According to r2SCAN meta-GGA, Y₃CuO (space group No. 63) has a formation energy of -1.35 eV per atom.
At the r2SCAN meta-GGA level, Pt₃₁MoS₃₂ (space group No. 44) shows a formation energy of -0.52 eV per atom.
At the r2SCAN meta-GGA level, Ca₂Ni₂₁B₆ (space group No. 225) shows a formation energy of -0.22 eV per atom.
According to r2SCAN+rVV10, Sb4Te3Se3 (space group Pmc21) has a formation energy of -0.18 eV per atom.
According to B3LYP, Zn₁₅SnO₁₆ (space group No. 8) has a formation energy of -1.60 eV per atom.
According to r2SCAN+rVV10, skutterudite rhodium triantimonide has a formation energy of -0.44 eV per atom. In the lab, RhSb3 (Im-3) shows a formation enthalpy of -135.2 kJ/mol (powder, high-temperature direct synthesis calorimetry).
According to r2SCAN meta-GGA, Sc₃InS₆ (space group No. 15) has a formation energy of -1.80 eV per atom.
According to optB86b-vdW, Na₂Pt₂Ge (space group No. 164) has a formation energy of -0.27 eV per atom.
At the r2SCAN+rVV10 level, RbCuSe₄ (space group No. 19) shows a formation energy of -0.49 eV per atom.
According to GGA-PBEsol, ZrIrZn (space group No. 63) has a formation energy of -0.72 eV per atom.
At the r2SCAN meta-GGA level, Ti2N (space group Fd-3m) shows a formation energy of -1.37 eV per atom. As measured, Ti2N (P42/mnm) has a formation enthalpy of -397.4 kJ/mol (handbook value quoted as experimental).
According to r2SCAN meta-GGA, Zr₂CoCuSn₂ (space group No. 115) has a formation energy of -0.53 eV per atom.
At the r2SCAN+rVV10 level, CaGa₄ (space group No. 139) shows a formation energy of -0.43 eV per atom.
According to r2SCAN meta-GGA, TiNbC (space group No. 156) has a formation energy of -0.63 eV per atom.
According to HSE06 hybrid DFT, ThB4O8 (space group C2/c) has a formation energy of -2.86 eV per atom.
At the r2SCAN meta-GGA level, Sc₃Au₅ (space group No. 123) shows a formation energy of -0.86 eV per atom.
At the GGA-PBEsol level, SrPd₂Pt₃ (space group No. 191) shows a formation energy of -0.49 eV per atom.
According to r2SCAN+rVV10, InGa₂Sb₃ (space group No. 9) has a formation energy of -0.20 eV per atom.
At the r2SCAN meta-GGA level, LuPb2 (space group I4/mmm) shows a formation energy of -0.18 eV per atom.
According to r2SCAN meta-GGA, Sc₃BO₆ (space group No. 62) has a formation energy of -3.53 eV per atom.
According to r2SCAN meta-GGA, Ba2GdO4 (space group I4/mmm) has a formation energy of -2.89 eV per atom.
At the r2SCAN meta-GGA level, ScZr₁₆Si₇ (space group No. 97) shows a formation energy of -0.67 eV per atom.
According to r2SCAN meta-GGA, Ag₂HgGeSe₄ (space group No. 82) has a formation energy of -0.26 eV per atom.
At the r2SCAN+rVV10 level, LaGeSe3 (space group P21/c) shows a formation energy of -1.34 eV per atom.